{"formula": "α-cristobalite-like CO2", "sg": "P4_12_12, No. 92", "xc": "DFT-r2SCAN", "remark": "without LO-TO splitting", "highest-frequency Γ mode without LO–TO splitting [cm^-1]": 1265, "measured": "CO2 (alpha-CO2 (cubic), Pa-3): highest zone-centre phonon = 2344 cm⁻¹ (film, 65 K, infrared transmission spectroscopy)"}
{"formula": "perovskite KNiF3", "sg": "Pm-3m", "case": "+1.6% biaxial strain in the (001) plane", "xc": "CHGNet 0.3.0+D3(BJ) (machine-learned potential)", "remark": "without LO-TO splitting", "highest-frequency Γ mode without LO–TO splitting [cm^-1]": 321, "measured": "unstrained KNiF3 (cubic perovskite, Pm-3m): highest zone-centre phonon = 458 cm⁻¹ (highest of three infrared-active f1u modes, infrared absorption)"}
{"formula": "orthorhombic ordered Si0.5Ge0.5", "sg": "Ama2, No. 40", "xc": "Tersoff (force field)", "remark": "without LO-TO splitting", "highest-frequency Γ mode without LO–TO splitting [cm^-1]": 497, "measured": "Si0.5Ge0.5 (diamond-type random alloy, Fd-3m): highest zone-centre phonon = 490 cm⁻¹ (film, 300 K, Raman scattering)"}
{"formula": "monoclinic zirconium tungsten molybdenum nitride ZrWMo2N4", "sg": "P2/m, No. 10", "xc": "PET-MAD-S 1.6 (machine-learned potential)", "remark": "without LO-TO splitting", "highest-frequency Γ mode without LO–TO splitting [cm^-1]": 570}
{"formula": "monoclinic vanadium chromium oxide V3CrO8", "sg": "C2/m, No. 12", "xc": "PET-OMat-S (machine-learned potential)", "remark": "without LO-TO splitting", "highest-frequency Γ mode without LO–TO splitting [cm^-1]": 631}
{"formula": "HfTiO4", "sg": "Pmc21", "case": "-1.5% biaxial strain in the (100) plane", "xc": "DFT-r2SCAN", "remark": "without LO-TO splitting", "highest-frequency Γ mode without LO–TO splitting [cm^-1]": 983}
{"formula": "trigonal calcium bismuth telluride Ca2Bi2Te5", "sg": "P-3m1, No. 164", "xc": "r2SCAN+rVV10", "remark": "without LO-TO splitting", "highest-frequency Γ mode without LO–TO splitting [cm^-1]": 202}
{"formula": "monoclinic gallium hafnium oxide Ga4HfO8", "sg": "C2/m, No. 12", "xc": "GFN1-xTB (tight binding)", "remark": "without LO-TO splitting", "highest-frequency Γ mode without LO–TO splitting [cm^-1]": 653}
{"formula": "WO3", "sg": "Pm-3m", "case": "-1% uniaxial strain along [110]", "xc": "MACE-MPA-0 (machine-learned potential)", "remark": "without LO-TO splitting", "highest-frequency Γ mode without LO–TO splitting [cm^-1]": 592}
{"formula": "Cr2Tl", "sg": "I4/mmm", "case": "+1.5% uniaxial strain along [001]", "xc": "DFT-r2SCAN", "remark": "without LO-TO splitting", "highest-frequency Γ mode without LO–TO splitting [cm^-1]": 342}
{"formula": "W2Se3S", "case": "sheet, -2% biaxial strain in its plane", "xc": "DFT-PBE", "remark": "without LO-TO splitting", "highest-frequency Γ mode without LO–TO splitting [cm^-1]": 390}
{"formula": "hexagonal tantalum vanadium nitride TaVN2", "sg": "P-6m2, No. 187", "xc": "DFT-PBE", "remark": "without LO-TO splitting", "highest-frequency Γ mode without LO–TO splitting [cm^-1]": 633}
{"formula": "CaMn2Ga2", "sg": "I4/mmm", "xc": "MACE-MPA-0 (machine-learned potential)", "remark": "without LO-TO splitting", "highest-frequency Γ mode without LO–TO splitting [cm^-1]": 210}
{"formula": "SrAgFeO3", "sg": "P2/m", "xc": "SevenNet-0 (machine-learned potential)", "remark": "without LO-TO splitting", "highest-frequency Γ mode without LO–TO splitting [cm^-1]": 533}
{"formula": "SnWO5", "sg": "Cm", "xc": "PET-MAD-S 1.6 (machine-learned potential)", "remark": "without LO-TO splitting", "highest-frequency Γ mode without LO–TO splitting [cm^-1]": 936}
{"formula": "monoclinic TiSiO4", "sg": "P2, No. 3", "case": "ε_[001] = +3%, uniaxial", "xc": "SevenNet-l3i5 (machine-learned potential)", "remark": "without LO-TO splitting", "highest-frequency Γ mode without LO–TO splitting [cm^-1]": 1089}
{"formula": "cubic MgTiAgTl intermetallic", "sg": "F-43m, No. 216", "xc": "DFT-r2SCAN", "remark": "without LO-TO splitting", "highest-frequency Γ mode without LO–TO splitting [cm^-1]": 222}
{"formula": "rhombohedral vanadium chromium aluminum oxide VCr2AlO6", "sg": "R3, No. 146", "xc": "SevenNet-0+D3(BJ) (machine-learned potential)", "remark": "not the ground state; without LO-TO splitting", "highest-frequency Γ mode without LO–TO splitting [cm^-1]": 631}
{"formula": "cubic Fe3Al intermetallic", "sg": "Fm-3m, No. 225", "case": "in the Fe3Ga lattice", "xc": "DFT-r2SCAN", "remark": "without LO-TO splitting", "highest-frequency Γ mode without LO–TO splitting [cm^-1]": 353}
{"formula": "cubic HfSiO4", "sg": "F-43m, No. 216", "xc": "DFT-PBEsol", "remark": "without LO-TO splitting", "highest-frequency Γ mode without LO–TO splitting [cm^-1]": 1071, "measured": "HfSiO4 (I41/amd): highest zone-centre phonon = 1018 cm⁻¹ (Raman spectroscopy)"}
{"formula": "orthorhombic cadmium zinc sulfide CdZn2S3", "sg": "Imm2, No. 44", "case": "(100)-plane biaxial strain: +0.5%", "xc": "DFT-PBE", "remark": "without LO-TO splitting", "highest-frequency Γ mode without LO–TO splitting [cm^-1]": 306}
{"formula": "Si2GeSn", "sg": "P-4m2", "case": "+2.4% biaxial strain in the (001) plane", "xc": "GFN1-xTB (tight binding)", "remark": "without LO-TO splitting", "highest-frequency Γ mode without LO–TO splitting [cm^-1]": 345}
{"formula": "L12 Pt3In", "xc": "DFT (LDA)", "remark": "without LO-TO splitting", "highest-frequency Γ mode without LO–TO splitting [cm^-1]": 191}
{"formula": "hexagonal zirconium tantalum nitride ZrTaN2", "sg": "P-6m2, No. 187", "xc": "DFT-PBE", "remark": "without LO-TO splitting", "highest-frequency Γ mode without LO–TO splitting [cm^-1]": 639}